Task: estimate the PBE+D2 result for LiH2OCl (Cmcm) (remark: doubtful: it includes the strain energy of another functional's geometry).
Answer: formation energy -1.47 eV/atom
When it is measured, the formation enthalpy is -1.477 eV/atom (powder, 298.15 K, National Bureau of Standards evaluation of thermochemical measurements).

Task: estimate the PBEsol result for Sn₃CSi₈ (Cm).
Answer: volume 21.0 Å³/atom

Task: estimate the PBEsol result for a neutral Li vacancy in LiFeP (P4/nmm) (24-atom cell).
Answer: density of states within about 0.4 eV of the Fermi level 0.710 states/eV per atom

Task: estimate the PW91 result for the (11-20) surface of InGa2PAs2 (P3m1) (6.1 Å film).
Answer: ionization energy 5.17 eV

Task: estimate the PBE result for substitutional Ga on the Cd site (Ga_{Cd}) (site 3 of 3) in ordered Cd₀.₆Hg₀.₄Te (R3m) (11.1% Ga).
Answer: lattice constant a 4.710 Å, lattice constant c 56.91 Å, mean distance from the doped site to its 4 nearest neighbours 2.773 Å and change in volume per atom -0.249 %

Q: What does PET-MAD-S 1.6 (machine-learned potential) give for ordered Al₀.₅In₀.₅B₂N₃ (Cm) (remark: doubtful: the cell and its end members may not have kept one structure)?
A: The energy of mixing from AlB2N3 and InB2N3 in the Cm structure is 29.81 meV/atom.

Q: What does LDA give for the (11-20) surface of KCrS2 (R-3m) (7.2 Å film) (remark: doubtful: it includes the strain energy of another functional's geometry)?
A: The surface energy is 0.79 J/m2.

Task: estimate the bond-order (force field) result for a (110)-oriented surface of cubic zinc telluride (10.9 Å film).
Answer: surface energy 0.74 J/m2
Experiment gives it a surface energy of 0.56 J/m² ((110) face, fracture energy, fracture experiments).

Q: What does r2SCAN give for a neutral Cd monovacancy (V_{Cd}) in defect chalcopyrite cadmium gallium selenide (I-4) (under +3% of biaxial strain in the (001) plane, 35-atom cell)?
A: The net spin moment of the cell is 2 μB and the largest spin moment on one atom is 0.205 μB.

Q: What does PBEsol give for a (001)-oriented surface of AlMoB MAB phase (Cmcm) (7.7 Å film)?
A: The surface energy is 3.06 J/m2.

Task: estimate the revPBE result for WGeSi (C2/m).
Answer: density of states within about 0.4 eV of the Fermi level 0.186 states/eV per atom

Q: What does PBEsol give for AlGaO₃ (Cm) (remark: doubtful: it includes the strain energy of another functional's geometry)?
A: The formation energy is -2.44 eV/atom.

Q: What does AM05 give for the (110) surface of Li2ClF (P4/mmm) (16.5 Å film)?
A: The surface energy is -0.20 J/m2.

Q: What does PET-OMAD-S (machine-learned potential) give for Si₃Ge₂Sn (P3m1)?
A: The bulk modulus is 68 GPa.

Task: estimate the MACE-MPA-0 (machine-learned potential) result for SnPb₂Se₃ (I4/mmm).
Answer: volume 29.4 Å³/atom

Task: estimate the PBE result for diamond cubic Si (Fd-3m).
Answer: computed band gap 0.61 eV
As measured, it has a band gap of 1.1 eV (diamond cubic).